Experimentally, C7H8Cl2O4 (C2) has a volume of 11.42 Å³/atom (100 K, diffraction). r2SCAN+D3(BJ) gives C$_{7}$H$_{8}$Cl$_{2}$O$_{4}$ in C2 a volume per atom of 11 Å³/atom.

Experimentally, C7H7NO3S (P-1) at ambient pressure has a volume of 10.10 Å³/atom (120 K, diffraction). r2SCAN+D3(BJ) predicts that C7H7NO3S in P-1 (at 6 GPa) has a volume per atom of 8 Å³/atom.